First-principles data

- Sc2AgGa(110) slab (P4/mmm, No. 123), 11.7 Å thick film: DFT-LDA density of states N(E) averaged over approximately E_F ± 0.2 eV 0.966 states/eV per atom
- CsMnF4 (P4/n, No. 85): r2SCAN meta-GGA largest local spin magnetic moment μ_spin 3.434 Bohr magnetons [experimental value: ordered moment 4 μB (for Mn, 2.2 K, neutron powder diffraction)]
- Y3AgZn2 (P4/mmm, No. 123): r2SCAN meta-GGA average volume per atom 23 Å³/atom
- La2Cu4Ga3Sn (C222, No. 21): DFT (PBEsol) density of states N(E) averaged over approximately E_F ± 0.4 eV 0.548 states/eV per atom